Calculated properties

Q: What does WC give for NbSnTa (I4mm, no. 107) (remark: doubtful: it includes the strain energy of another functional's geometry)?
A: The energy of formation is -0.1 eV/atom.

Task: estimate the DD-r²SCANH+SOC result for SrPbF6 (R-3) (+6.75% shear strain between [1-100] and [11-20]).
Answer: calculated smallest direct gap 10.20 eV

Q: What does TASK give for TlSe-type InKS2?
A: The calculated band gap is 3.7 eV.

Task: estimate the GGA-PBEsol result for HfRhP (P-62m) (on the lattice of TaRhP).
Answer: phonon-limited resistivity at 300 K 114 μΩ cm

Task: estimate the rev-vdW-DF2 result for MoSnW (I4/mmm, no. 139) (+0.5% biaxial strain in the (001) plane).
Answer: density of states within about 0.2 eV of the Fermi level 0.354 states/eV per atom

Experiment gives unstrained CdSe (P63mc) a volume of 28.05 Å³/atom (diffraction).
Task: estimate the bond-order (force field) result for wurtzite CdSe (P63mc, no. 186) (+1% uniaxial strain along [1-100]).
Answer: volume 28 Å³/atom

Q: What does HSE06+D3(BJ) give for Ti3S3SeTe2 (P31m)?
A: The density of states within about 0.2 eV of the Fermi level is 0.217 states/eV per atom.

Task: estimate the HSE result for VTaRh6 (P4/mmm).
Answer: calculated band gap 0.0 eV